Simulation summary

Within r2SCAN meta-GGA, a (11-20)-oriented surface of barium vanadium fluoride BaVF6 [R-3] (t_film = 7.4 Å) is found to have a largest local magnetic moment (spin contribution) of 0.964 Bohr magnetons.
A Ru_Bi center in strontium bismuth oxide SrBi2O6 [P-31m] (1/6 substitution) was studied in r2SCAN meta-GGA (remark: doubtful), where its largest local magnetic moment (spin contribution) equals 1.672 Bohr magnetons.
Within HSEsol, a (010)-oriented surface of manganese hafnium tungsten oxide Mn2HfWO8 [Cmmm] (t_film = 10.5 Å) (remark: not the ground state) is found to have a largest local magnetic moment (spin contribution) of 3.524 Bohr magnetons.
Within HISS, NpAsTe [P4/nmm] is found to have a largest local magnetic moment (spin contribution) of 3.640 Bohr magnetons.
Within HSE06 hybrid DFT, a (010)-oriented surface of manganese zinc fluoride MnZnF4 [P21/c] (t_film = 9.6 Å) (remark: not the ground state) is found to have a largest local magnetic moment (spin contribution) of 4.657 Bohr magnetons.
A (101)-oriented surface of K2RuCl4Br2 [I4/mmm] (t_film = 11.4 Å) was studied in r2SCAN meta-GGA, where its largest local magnetic moment (spin contribution) equals 1.472 Bohr magnetons.
A (0001)-oriented surface of plutonium chloride PuCl3 [P63/m] (t_film = 10.4 Å) was studied in LDA+U+SOC, where its largest local magnetic moment (spin contribution) equals 4.616 Bohr magnetons and its largest orbital moment magnitude on any atom equals 4.189 Bohr magnetons.
Within r2SCAN meta-GGA, a Br_O center (next to 2 Sc and 1 Ta) in wolframite-type ScTaO4 (1/16 substitution) (remark: doubtful: differences from other cells or methods may come from unequal k-meshes, smearings or other settings) is found to have a largest local magnetic moment (spin contribution) of 0.275 Bohr magnetons.
Within DFT (PBEsol), a (11-20)-oriented surface of calcium plutonium oxide CaPuO4 [R-3m] (t_film = 3.8 Å) is found to have a largest local magnetic moment (spin contribution) of 1.874 Bohr magnetons.
Within r2SCAN+rVV10, a (10-10)-oriented surface of lithium chromium selenide LiCrSe2 [P-3m1] (t_film = 9.5 Å) is found to have a largest local magnetic moment (spin contribution) of 3.070 Bohr magnetons.
Within DFT (PBEsol), a neutral V_H center (site 1 of 2) in α-CaB2H8 [Fddd] (supercell size: 44 atoms) (remark: doubtful: two programs disagree under PBEsol) is found to have a largest local magnetic moment (spin contribution) of 0.312 Bohr magnetons.
the strontium calcium iridium oxide Sr3CaIrO6 [R-3c] was studied in MS0, where its largest local magnetic moment (spin contribution) equals 0.625 Bohr magnetons.
Within HSE12s, a (001) film of YS (about 11 Å thick, with Mn for the outermost Y) is found to have a largest local magnetic moment (spin contribution) of 4.560 Bohr magnetons.
A Hf_Al center in monoclinic AlNbO4 (25% Hf doping) was studied in r2SCAN meta-GGA (remark: doubtful: the result may have an error that comes from the set-up or the analysis), where its largest local magnetic moment (spin contribution) equals 0.354 Bohr magnetons.
Within HISS, a 2D form of vanadium tin sulfide VSnS4 [C2/m] (1-layer) (remark: doubtful: the cells may be in different spin or electronic states, so their differences needn't come from the stated change) is found to have a largest local magnetic moment (spin contribution) of 1.086 Bohr magnetons.
Within r2SCAN+rVV10, a (11-20)-oriented surface of strontium nickel fluoride SrNi2F6 [P-31m] (t_film = 10.4 Å) is found to have a largest local magnetic moment (spin contribution) of 1.757 Bohr magnetons.
Vanadium replacing Hf in hafnium zirconium tin selenide HfZr2SnSe8 [P-3m1] (1/4 substitution) was studied in r2SCAN meta-GGA, where its largest local magnetic moment (spin contribution) equals 1.611 Bohr magnetons.
the calcium iridium oxide Ca4IrO6 [R-3c] was studied in r2SCAN meta-GGA, where its largest local magnetic moment (spin contribution) equals 0.508 Bohr magnetons. Experimentally, Ca4IrO6 (R-3c) has an ordered moment of 0.42 μB (for Ir, taking the moments' arrangement from a calculation, at 4 K, by neutron diffraction, on a powder).
Cs2NiPdC4N4Br2 [I4/mmm] was studied in LAK, where its largest local magnetic moment (spin contribution) equals 1.643 Bohr magnetons.
Within SOGGA, a (100)-oriented surface of strontium vanadium oxide SrV3O8 [C2/m] (t_film = 8.6 Å) is found to have a largest local magnetic moment (spin contribution) of 0.799 Bohr magnetons.
Within HSE06 hybrid DFT, a (001)-oriented surface of radium chromium sulfide RaCrS2 [P4/nmm] (t_film = 9.1 Å) is found to have a largest local magnetic moment (spin contribution) of 3.490 Bohr magnetons.
Within r2SCAN meta-GGA, a Ru_Al center (4-fold site) in calcium aluminum oxide Ca2Al2O5 [Ima2] (1/8 substitution) (remark: doubtful) is found to have a largest local magnetic moment (spin contribution) of 1.730 Bohr magnetons.
the scandium indium chromium fluoride ScInCrF6 [C2] was studied in PBEsol+U, where its largest local magnetic moment (spin contribution) equals 3.753 Bohr magnetons.
Within rVV10, a 2D form of V2Pt3S3Se7 [Cm] (2-layer-thick film) is found to have a largest local magnetic moment (spin contribution) of 1.076 Bohr magnetons.
Within HSEsol, a neutral V_Mo center (next to 5 S and 1 Te) in a sheet of Mo3S5Te (supercell size: 27 atoms) is found to have a largest local magnetic moment (spin contribution) of 0.325 Bohr magnetons.
the titanium vanadium oxide TiVO4 [Imm2] was studied in DFT (PBEsol), where its largest local magnetic moment (spin contribution) equals 0.785 Bohr magnetons.
Within PBEsol+SOC, the sodium gadolinium selenide NaGdSe2 [R-3m] is found to have a largest local magnetic moment (spin contribution) of 6.731 Bohr magnetons and a largest orbital moment magnitude on any atom of 0.044 Bohr magnetons.
The (11-20) surface of NiAgF2 [R-3m] (7.3 Å film) was studied in AM05, where its largest local magnetic moment (spin contribution) equals 1.617 Bohr magnetons.
Within HSE06 hybrid DFT, a (001)-oriented surface of scheelite-type KRuO4 (t_film = 12.6 Å) is found to have a largest local magnetic moment (spin contribution) of 0.446 Bohr magnetons.
A (11-20)-oriented surface of cesium manganese vanadium chloride CsMnVCl6 [P312] (t_film = 6.3 Å) was studied in r2SCAN meta-GGA, where its largest local magnetic moment (spin contribution) equals 4.393 Bohr magnetons.
Ge substituting for Sb in Sr3BSbO3 [P63/mmc] (1 in 6) was studied in r2SCAN meta-GGA (remark: doubtful), where its largest local magnetic moment (spin contribution) equals 0.519 Bohr magnetons.
Within HISS, a (100)-oriented surface of Cd4MnS4Se [I-4] (t_film = 4.6 Å) is found to have a largest local magnetic moment (spin contribution) of 4.469 Bohr magnetons.